Computed values

With vdW-DF-C09, we obtain for Co2 Sn1 Zr1 (space group No. 225) (in the TiCo2Sn lattice) (remark: doubtful: the smearing may have much effect on the result) a magnetic moment per atom of 0.37 μB per atom. In experiments on unstrained Co2 Sn1 Zr1 (Fm-3m), the saturation moment per atom is 0.45 μB (polycrystal, SQUID magnetometry).

Calculations on PbFCl-type LaOCl (+3% (001) biaxial strain, out-of-plane dimension fixed) with GGA-PBE yield a lowest ω_opt(Γ) (< 0 if imaginary) of 70.92 cm^-1, an average electronic part of the relative permittivity of 4.199, a zero-frequency electronic refractive index (directional average) of 2.049 and a Δn (n_e − n_o) of -0.075.

With SevenNet-l3i5 (machine-learned potential), we obtain for Ag (space group No. 225) a bulk elastic modulus of 93 GPa. In the lab, Ag (Fm-3m) shows a bulk modulus of 103.6 GPa.

With GGA-PBEsol, we obtain for Ni (space group Fm-3m) (-1.5% biaxial strain in the (111) plane) a magnetic moment per atom of 0.61 μB per atom. In experiments on unstrained Ni (Fm-3m), the saturation moment per atom is 0.6 μB (bulk).

With Stillinger-Weber (force field), we obtain for a 2D sheet of Mo2 S7 Se1 W2 (under an in-plane biaxial strain of +0.5%) an elastic strain energy of 0.637 meV per atom and an average in-plane stress (tensile positive) of 0.704 N/m.

Calculations on As1 Ir1 P1 Pb1 (space group No. 156) (-2% (0001) biaxial strain) with GGA-PBEsol yield a DOS within ~0.2 eV of E_F of 0.552 states/eV per atom, a Fermi velocity averaged over the Fermi surface of 5.653 10⁵ m/s, an elastic strain energy of 7.817 meV per atom and an avg. in-plane stress (+ = tension) of -2.408 GPa.

Calculations on C1 Hf1 Si1 Ti1 (space group No. 31) (+2.4% (001) biaxial strain, out-of-plane dimension fixed) with PET-OMAD-S (machine-learned potential) yield an elastic strain energy of 19.29 meV per atom and an avg. in-plane stress (+ = tension) of 9.099 GPa.

With GGA-PBEsol, we obtain for Al2 Bi1 La1 O6 (space group No. 132) an electron band mass of 0.45 m_0.

Calculations on B2 NiAl (space group Pm-3m) (-0.75% biaxial strain in the (001) plane) with MACE-MPA-0 (machine-learned potential) yield a lowest ω_opt(Γ) (< 0 if imaginary) of 277.2 cm^-1.

Calculations on Al2 Ga1 Sb3 (space group No. 44) (-2% [010] uniaxial strain) with AM05 (remark: doubtful) yield an electron band mass of 0.15 m_0.

With GGA-PBE, we obtain for bcc Ta (+2.25% shear deformation between [110] and [001]) a DOS within ~0.2 eV of E_F of 1.358 states/eV per atom, a Fermi velocity averaged over the Fermi surface of 5.828 10⁵ m/s, an elastic strain energy of 2.098 meV per atom and a σ_shear of 1.733 GPa.

With PET-MAD-S 1.6 (machine-learned potential), we obtain for N3 Ta2 Ti1 (space group No. 139) (remark: without LO-TO splitting) a top zone-centre optical mode of 654 cm^-1.

With GGA-PBEsol, we obtain for Al1 In1 N8 Sc6 (space group No. 12) a formation energy per atom of -1.66 eV atom⁻¹.

Calculations on Al1 H1 Sn1 Sr1 (space group No. 156) with r²SCAN yield a theoretical direct band gap of 1.490 eV.

With LDA, we obtain for In1 S3 Sc1 (space group No. 194) a m_h* (harmonic average over directions) of 0.253 m_0.

Calculations on CoZrTa2O8 (space group P2) with PBE+U yield a maximum atom-resolved spin moment of 2.750 μ_B.